Computed values

DFT (r2SCAN) gives RhNi2Sn (space group P4/mmm) a volume of 13.6 Å³ per atom. DFT (r2SCAN) predicts that tetragonal Sr2SH2 (space group I4/mmm, tetragonal) has a volume of 19.0 Å³ per atom. SevenNet-0 (machine-learned potential) predicts that cubic Co4N (space group Pm-3m, cubic) has a volume of 10.3 Å³ per atom. MACE-MPA-0 (machine-learned potential) predicts that orthorhombic CaZn2 (space group Imma, orthorhombic) has a volume of 21.2 Å³ per atom. MACE-MPA-0 (machine-learned potential) predicts that monoclinic La2CoRh2Ni (space group C2/m, monoclinic) (+0.8% uniaxial strain along [010]) has a volume of 18.0 Å³ per atom. r2SCAN+D4 predicts that tetragonal Cs3Ag2Cl2Br3 (space group I4/mmm, tetragonal) has a volume of 36.9 Å³ per atom. hybrid DFT (HSE06) predicts that hexagonal Hf6NiGe2 (space group P-62m, hexagonal) (+0.5% uniaxial strain along [0001]) has a volume of 19.1 Å³ per atom. hybrid DFT (HSE06) predicts that orthorhombic MgCd2SSe2 (space group Immm, orthorhombic) has a volume of 21.3 Å³ per atom. hybrid DFT (HSE06) gives rhombohedral Ba2LaRuO6 (space group R-3, rhombohedral) (-2% uniaxial strain along [11-20]) (remark: not the ground state) a volume of 15.5 Å³ per atom. Experimentally, unstrained Ba2LaRuO6 (P-1) has a volume of 15.59 Å³/atom (diffraction). DFT (r2SCAN) gives B3PAsSb (space group P3m1) (at 4 GPa) a volume of 14.1 Å³ per atom. hybrid DFT (HSE06) gives tetragonal ZrIn2Ga (space group I4/mmm, tetragonal) (at 0.5 GPa) a volume of 20.5 Å³ per atom. r2SCAN50+SOC predicts that monoclinic SnPbCd2SeTe3 (space group Pm, monoclinic) has a volume of 33.8 Å³ per atom. DFT (LDA) gives Sn2GeSi5 (space group Cmm2) a volume of 22.8 Å³ per atom. DFT (PBEsol) gives tetragonal Al3P2Sb (space group I-4m2, tetragonal) (+1% biaxial strain in the (001) plane) a volume of 23.2 Å³ per atom. DFT (PBEsol) predicts that monoclinic LuInF4 (space group C2/c, monoclinic) has a volume of 17.9 Å³ per atom. hybrid DFT (HSE06) predicts that tetragonal MgSO4 (space group I-4, tetragonal) (-1% uniaxial strain along [001]) has a volume of 17.5 Å³ per atom. In the lab, unstrained MgSO4 (Pnma) shows a volume of 11.35 Å³/atom (diffraction). PET-OMat-S (machine-learned potential) predicts that trigonal ordered Sn0.25Si0.25Ge0.5 (space group P3m1, trigonal) (+1% biaxial strain in the (0001) plane) has a volume of 26.3 Å³ per atom. DFT (LDA) predicts that tetragonal NbPt (space group P4/mmm, tetragonal) has a volume of 15.8 Å³ per atom. DFT (r2SCAN) predicts that orthorhombic CdAsP (space group I212121, orthorhombic) has a volume of 23.9 Å³ per atom. DFT (r2SCAN) gives InAlS2 (space group C2/c) a volume of 24.8 Å³ per atom. DFT (r2SCAN) predicts that tetragonal CuAlO2 (space group I-42d, tetragonal) has a volume of 10.9 Å³ per atom. Experimentally, CuAlO2 (R-3m) has a volume of 10.04 Å³/atom (diffraction). HISS gives tetragonal ZnAl2Se4 (space group P-42m, tetragonal) a volume of 23.7 Å³ per atom. When ZnAl2Se4 (I-4) is measured, the volume is 23.58 Å³/atom (diffraction). optPBE-vdW gives trigonal GeSc4STe6 (space group P-3m1, trigonal) a volume of 28.9 Å³ per atom. r2SCAN+rVV10 gives monoclinic ScYTa2O8 (space group P2, monoclinic) a volume of 12.0 Å³ per atom.